Calculated properties

DFT (LDA) predicts that a (11-20)-oriented GeN₂Zn surface (#160) (4.8 Å slab) has a calculated smallest direct gap of 0.774 eV. Experiment gives bulk GeN2Zn (Pna21) a band gap of 3.4 eV (photoluminescence).
HSE06@PBE gives the (100) surface of HfO2 (P42/nmc) (7.2 Å film) a calculated smallest direct gap of 5.533 eV. Experimentally, bulk HfO2 (phase not stated) has a smallest direct gap of 5.9 eV.
DFT (PBE) gives a (11-20)-oriented AsGaILi surface (#160) (12.4 Å slab) a calculated smallest direct gap of 1.099 eV.
HSE06@PBE gives a (010)-oriented ordered In₀.₂₅Ga₀.₂₅Al₀.₅N surface (#8) (8.1 Å slab) a calculated smallest direct gap of 2.617 eV.
RPBE predicts that a (100)-oriented O₄TaY surface (#4) (5.2 Å slab) has a calculated smallest direct gap of 3.119 eV. Measurements on bulk O4TaY (C2/c) find a band gap of 5.0 eV (transmittance).
DFT (PBE) gives a sheet of AsBrPt (#156) (1-layer) a calculated smallest direct gap of 2.114 eV.
DFT (PBE) gives a sheet of Pt3SSe5 (P31m) (1 layer) a calculated smallest direct gap of 1.638 eV.
PBE0@PBE gives a (10-10)-oriented ordered Mg₀.₅Zn₀.₅O surface (#166) (4.3 Å slab) a calculated smallest direct gap of 3.295 eV. Measurements on Mg0.5Zn0.5O (alloy, P63mc) find a band gap of 4.5 eV (film).